Simulation summary

- trigonal RuAgRh2 (P3m1): DFT (r2SCAN) stiffness matrix element C13 144.2 GPa, stiffness matrix element C33 324.4 GPa, stiffness matrix element C44 46.33 GPa, direction-averaged Drude plasma frequency 5.819 eV, ωp (basal plane) 6.483 eV, ωp ∥ c 4.185 eV
- fluorite-type PtGa2 (Fm-3m): PET-OMAD-S (machine-learned potential) atomic volume 17.3 Å3/atom [experiment: volume 17.21 Å³/atom (diffraction)]
- trigonal CaBe2Sb2 (P-3m1): PET-MAD-S 1.6 (machine-learned potential) lowest zone-center optical phonon frequency (negative if imaginary) 41.89 cm⁻¹
- D022 titanium trialuminide (I4/mmm), under uniaxial strain of -0.8% in the [001] direction: DFT-PBE mean density of states in a window of roughly ±0.2 eV centred on EF 0.454 states/eV per atom, mean magnitude of the group velocity on the Fermi surface 4.467 10⁵ m/s, elastic strain energy 0.775 meV/atom, uniaxial normal stress (compression negative) -1.669 GPa